Simulation summary

Formula	Space group	Case	measured	Functional	Volume [Å³/atom]
AgHBr₂	I4/mcm, #140	-	-	LDA	18.6
Y-Cu-Ag-Ga compound Y₃CuAg₂Ga₃	P-62m, #189	-	-	PBEsol	19.6
Ag₅Te₂Cl	C2/m, #12	-	Ag5Te2Cl (P21/c): volume 22.66 Å³/atom (diffraction)	r2SCAN	25.1
silver cadmium aluminum selenide AgCd₂AlSe₄	P1, #1	P1-ordered, unlike-pair fraction 50%	-	HSE06	26.9